Calculations on GdCrAlB₆ in Imm2 with GGA-PBE yield a G-modulus of 163 GPa and an E-modulus of 385 GPa. With r²SCAN, we obtain for CaAu₂ in Imma a G-modulus of 16 GPa and an E-modulus of 44 GPa. With GGA-PBE, we obtain for DyPd₂In in Fm3̄m a G-modulus of 31.3 GPa and an E-modulus of 85 GPa. Calculations on Os in P6/mmm (no spin) with r²SCAN yield a G-modulus of 67 GPa and an E-modulus of 187 GPa. In experiments on Os (P63/mmc), the shear modulus is 275.2 GPa (single crystal, Hill average of measured single-crystal constants) and the Young's modulus is 675.2 GPa (single crystal, Hill average of measured single-crystal constants). Calculations on HfZrZn₂ in Fm3̄m with r²SCAN yield a G-modulus of 54 GPa and an E-modulus of 142 GPa. With r2SCAN+rVV10, we obtain for Ni₂CoO₆ in P3̄1m a G-modulus of 51 GPa and an E-modulus of 127 GPa. Calculations on BaNdRu₂O₆ in P4/mmm with GGA-PBE yield a G-modulus of 74 GPa and an E-modulus of 196 GPa. Calculations on CaNb₂N₂ in P6₃/mmc with r²SCAN yield a G-modulus of 128 GPa and an E-modulus of 316 GPa. Calculations on MgRhCuIn in F4̄3m with r²SCAN yield a G-modulus of 36 GPa and an E-modulus of 98 GPa. Calculations on KNaSeF₆ in P312 with r2SCAN+rVV10 yield a G-modulus of 10 GPa and an E-modulus of 26 GPa. With r²SCAN, we obtain for Ti₂Ga₂Al₃Ge in P4̄m2 a G-modulus of 97 GPa and an E-modulus of 227 GPa. Calculations on W₂CoP₂ in P4̄m2 with r²SCAN yield a G-modulus of 124 GPa and an E-modulus of 322 GPa. Calculations on Zr₂NiSi₂ in C2/m with r²SCAN yield a G-modulus of 86 GPa and an E-modulus of 221 GPa. With GGA-PBE, we obtain for Tm2TaOs3 in P63/mmc (no spin) a G-modulus of 18 GPa and an E-modulus of 52 GPa. Calculations on NaNi3AlO8 in P-3m1 with r2SCAN+rVV10 yield a G-modulus of 53 GPa and an E-modulus of 133 GPa. With r²SCAN, we obtain for NbCuAlH in P4/nmm a G-modulus of 69 GPa and an E-modulus of 181 GPa. With r²SCAN, we obtain for Ba₂Be₃O₅ in P3̄c1 a G-modulus of 50 GPa and an E-modulus of 128 GPa. Calculations on KB2O3F in P-3 with r²SCAN yield a G-modulus of 38 GPa and an E-modulus of 93 GPa. With GGA-PBE, we obtain for ScCuAl in Cmcm a G-modulus of 59 GPa and an E-modulus of 148 GPa. Calculations on LiSrSb in P-6m2 (no spin) with r2SCAN+rVV10 yield a G-modulus of 25.4 GPa and an E-modulus of 61.4 GPa. With r²SCAN, we obtain for diopside (CaMgSi₂O₆) in C2/c a G-modulus of 74 GPa and an E-modulus of 182 GPa. When CaMgSi2O6 (C2/c) is measured, the shear modulus is 73 GPa (powder, ultrasonic interferometry) and the Young's modulus is 160.3 GPa (diopside). With r²SCAN, we obtain for NaZn₄Bi₃ in R3̄m a G-modulus of 10 GPa and an E-modulus of 27 GPa. Calculations on rock-salt BP with GGA-PBE yield a G-modulus of 60 GPa and an E-modulus of 160 GPa. Experiment gives BP (F-43m) a shear modulus of 136 GPa and a Young's modulus of 324 GPa. Calculations on YbNiH₃ in Pm3̄m with r²SCAN yield a G-modulus of 59.4 GPa and an E-modulus of 152 GPa.